{"formula": "PrCrTeO6", "sg": "P-31c", "xc": "HSE06", "remark": "4f moments left out", "sizes of the largest moments within atomic spheres (Cr) [μB]": 2.46}
{"formula": "rutile iron(II) fluoride", "xc": "HSE06", "sizes of the largest moments within atomic spheres (Fe) [μB]": 3.46, "measured": "ordered moment 4.05 μB (rutile, powder, for Fe, neutron diffraction)"}
{"formula": "CsRbFeCl4", "sg": "P-1, triclinic", "xc": "HSE06", "sizes of the largest moments within atomic spheres (Fe) [μB]": 3.47}
{"formula": "CsK2TiF6", "sg": "P2_1/c, monoclinic", "xc": "HSE06", "sizes of the largest moments within atomic spheres (Ti) [μB]": 0.72}
{"formula": "Ba10CuZn4W5O30", "sg": "C2/m, monoclinic", "xc": "HSE06", "sizes of the largest moments within atomic spheres (Cu) [μB]": 0.80}
{"formula": "ZrTi3S6", "sg": "P-31c", "xc": "HSE06", "sizes of the largest moments within atomic spheres (Ti) [μB]": 0.73, "sizes of the largest moments within atomic spheres (Zr) [μB]": 0.17}
{"formula": "Fe2Ti3Sb(PO4)6", "sg": "P1", "xc": "HSE06", "sizes of the largest moments within atomic spheres (Fe) [μB]": 3.56, "sizes of the largest moments within atomic spheres (Ti) [μB]": 0.72}
{"formula": "Ba3Ti2NbO9", "sg": "P-3m1", "xc": "HSE06", "sizes of the largest moments within atomic spheres (Ti) [μB]": 0.26, "sizes of the largest moments within atomic spheres (Nb) [μB]": 0.14}